Computed values

| Formula | Symmetry | System | Method | Average volume per atom [Å3/atom] | observed |
|---|---|---|---|---|---|
| PdTa₃ | Pm3̄n, cubic | - | DFT-LDA | 16.5 | - |
| SnGeSe4 | C2 | -2% uniaxial strain along [100] | r²SCANh | 29.9 | - |
| pyrite-type titanium dioxide | - | - | HSE06 hybrid DFT | 9.4 | TiO2 (P42/mnm): volume 10.39 Å³/atom (diffraction) |
| In₂AgPSe₂ | I4̄m2, tetragonal | (001) in-plane biaxial strain of +0.5% | DFT (PBEsol) | 26.7 | - |
| HfV2N | P4/nmm | - | DFT (PBEsol) | 12.5 | - |
| SnI4 | P-43m | - | HSE06+D3 | 53.7 | SnI4 (Pa-3): volume 46.07 Å³/atom (diffraction) |
| ZnSnBi2 | R3m | - | OFR2 | 33.5 | - |
| GaIn₃S₄Te₂ | Cm, monoclinic | - | DFT-LDA | 27.3 | - |